We ran HSE06@PBE on Al2InN4Y (P-42m) (under biaxial strain of +0.5% in the (110) plane) and found that its computed minimum direct energy gap is 2.920 eV. We ran GW (G₀W₀@LDA) on InP and found that its computed bandgap is 1.04 eV. In experiments on it, the band gap is 1.41 eV. We ran RPBE on ordered ZnS0.5Se0.5 (P3m1) (under biaxial strain of +2% in the (0001) plane) and found that its elastic strain energy is 6.212 meV per atom and its mean biaxial stress (tension positive) is 2.186 GPa. We ran PET-OMAD-S (machine-learned potential) on PPdPtSb (P3m1) (remark: without LO-TO splitting) and found that its highest optical phonon frequency at Γ is 212 cm^-1. When Hf2Mg3O7 (Cmc21) is calculated with SevenNet-0 (machine-learned potential), the min. optical phonon freq. at Γ (imag. as negative) is -64.12 cm^-1. When MoSi4TaV2 (Pmm2) is calculated with r2SCAN, the D(E) averaged from about 0.2 eV below to about 0.2 eV above EF is 0.542 states/eV per atom. When KO6ScZr2 (P4/mmm) is calculated with r2SCAN (remark: doubtful: it includes the strain energy of another functional's geometry), the E_f is -3.18 eV atom⁻¹. When anatase-type O2Zr (I41/amd) (under biaxial strain of -2% in the (110) plane) is calculated with GW (G₀W₀@PBE), the computed minimum direct energy gap is 5.775 eV. Experimentally, unstrained O2Zr (monoclinic, P21/c) has a smallest direct gap of 5.3 eV (electron energy loss spectroscopy).